Calculated properties

orthorhombic Ba2ZnSb2 (Ibam), +1% (001) biaxial strain | HSE06@PBE | computed band gap 0.81 eV
orthorhombic In2Al2PAs3 (Pmm2) | PBEsol | energy of formation -0.32 eV per atom
orthorhombic Sn3GeO8 (Pmmm), +1.5% [001]/[010] shear strain | PBE0@PBE | computed smallest direct gap 2.845 eV
CrNbN2 (P4/mmm), +0.8% uniaxial strain along [001] | PBEsol | net moment 0.58 μB per atom
AgO (P42/mmc) | PBE | computed band gap 0.00 eV [expt.: AgO (monoclinic, P21/c): band gap = 0.7 eV]
orthorhombic WMoGeSi3 (Amm2), +1% uniaxial strain parallel to [100] | PBE | longest distance from Mo to its first shell of neighbours 2.663 Å | mean transverse strain -0.138 %
orthorhombic mercury gallium sulfide (Aem2) | PW91 (remark: doubtful: it includes the strain energy of another functional's geometry) | energy of formation -0.54 eV per atom
wurtzite ZnO (P63mc), -1.5% biaxial strain in the (0001) plane | PBE+D3(BJ) | energy relative to the unstrained cell 3.895 meV/atom | mean in-plane stress, positive in tension -3.218 GPa
tetragonal ZrWO5 (I4mm) | PBE | volume 19.7 Å³ per atom
L10 NiFe (P4/mmm), under an applied pressure of 1.5 GPa | EAM (force field) (remark: without LO-TO splitting) | top optical phonon 520 cm⁻¹
matlockite PbFCl | r2SCAN | volume 20.4 Å³ per atom [expt.: volume = 20.31 Å³/atom (diffraction)]
cubic Sr2InPO6 (Fm-3m) | PBEsol | bulk modulus 176 GPa
tetragonal HfZr3O8 (I-42m) | PBE0 | computed smallest direct gap 6.599 eV
orthorhombic nickel monosilicide (Pmmn), +1.2% (100) biaxial strain | PET-MAD-S 1.6 (machine-learned potential) | lowest optical phonon at the zone centre (negative if imaginary) 175.8 cm⁻¹
orthorhombic PdSn4 (Ccce) | vdW-DF | volume 27.3 Å³ per atom [expt.: volume = 23.55 Å³/atom (diffraction)]
tetragonal InGa2AlAs4 (P-4m2) | PBE+D3(BJ) | volume 24.4 Å³ per atom
orthorhombic SnSi2Ge3 (Imm2), +2.4% (001) biaxial strain | PBE | volume 25.1 Å³ per atom
PbI2, sheet | rSCAN | computed smallest direct gap 3.253 eV
IrCu2Al6 (I4/mmm), at 3 GPa | MS2 | volume 15.7 Å³ per atom
trigonal CdHgTe2 (P3m1), +0.5% (0001) biaxial strain | HSE06 | computed smallest direct gap 0.342 eV
HfSSe, nanosheet, ε_biax = +1% in plane | WC | energy relative to the unstrained cell 2.340 meV/atom | mean in-plane stress, positive in tension 0.938 N/m
sinoite (disilicon dinitride oxide) | PBEsol | density 2.775 g/cm³ | mean distance to the nearest neighbour 1.670 Å | lattice constant a 8.925 Å | lattice constant b 5.520 Å | lattice constant c 4.867 Å | mean distance from the N site to its 3 nearest neighbours 1.731 Å [expt.: density = 2.84 g/cm³ (sinoite, calculated from X-ray cell), a = 8.843, b = 5.473, c = 4.835 Å (diffraction, on the paper's own axes)]
cementite-type tricobalt carbide | r2SCAN | density 8.678 g/cm³ | mean distance to the nearest neighbour 1.945 Å | lattice constant a 4.908 Å | lattice constant b 6.639 Å | lattice constant c 4.435 Å | mean distance from the Co site to its 2 nearest neighbours 1.959 Å [expt.: density = 8.07 g/cm³ (X-ray density), a = 4.993, b = 6.707, c = 4.444 Å (diffraction reference data, on the paper's own axes)]
tetragonal Na2Zn2CSe (P4mm) | PET-OMat-S (machine-learned potential) (remark: without LO-TO splitting) | top optical phonon 452 cm⁻¹